Calculated properties

According to GGA-PBEsol, AgLuZn [P6̄2m] has a softest optical mode frequency at q = 0 (negative if unstable) of 63.07 cm-1.
According to GFN1-xTB (tight binding), InAl₂P₂As [P3m1] ((101̄0) plane strained biaxially by +3%) has a strain-induced change in total energy of 14.48 meV atom⁻¹ and a ⟨σ∥⟩ (tension positive) of 3.298 GPa.
At the PET-OMat-S (machine-learned potential) level, lanthanum tantalate (LaTaO₄) [I4₁/amd] (in the unit cell of LaVO₄) (remark: without LO-TO splitting) shows a highest Γ-point phonon frequency of 924 cm-1. Measurements on unstrained LaTaO4 (P21/c) find a highest zone-centre phonon of 832 cm⁻¹ (polycrystal, 97.5% dense, infrared reflectivity fit).
According to GGA-PBEsol, In₇PAs₅Sb [R3m] (remark: doubtful; metallic, and in good metals electrons carry most of the heat; the lattice part leaves out scattering by electrons, so may be too high) has a lattice thermal conductivity in the c direction at 300 K of 8.375 W/m-K.
According to DFT-LDA, In₃IrAu₂ [P4/mmm] (remark: doubtful: it includes the strain energy of another functional's geometry) has a heat of formation of -0.05 eV atom⁻¹.
At the HSE level, Ru2PtAl3 [Cmmm] shows a density of states N(E) averaged over approximately EF ± 0.2 eV of 0.154 states/eV per atom, an isotropic shear modulus μ (Hill approximation) of 129.6 GPa, a Hill-averaged Young's modulus of 326.1 GPa, a νH of 0.258, a polycrystalline P-wave velocity of 6.331 km s⁻¹ and an isotropic aggregate VS of 3.617 km s⁻¹.
According to rMS-RPBEl, La₂InSn₃Al₄ [Amm2] (remark: doubtful) has a density of states N(E) averaged over approximately EF ± 0.2 eV of 0.540 states/eV per atom.
According to GGA-PBEsol, Zn₃Se₂Te [Imm2] ((001) plane strained biaxially by -1.5%) (remark: doubtful) has an average high-frequency dielectric constant of 8.068 and a mean long-wavelength refractive index of 2.840.